CuC12N4H8Br2 (P-1): theory against experiment

### Volume
| source | value | notes |
|---|---|---|
| r²SCAN+rVV10 | 11.61 Å³/atom | calculated |
| r²SCAN+D3(BJ) | 11.74 Å³/atom | calculated |
| rVV10 | 11.91 Å³/atom | calculated |
| lab | 12.29 Å³/atom | 298 K, diffraction |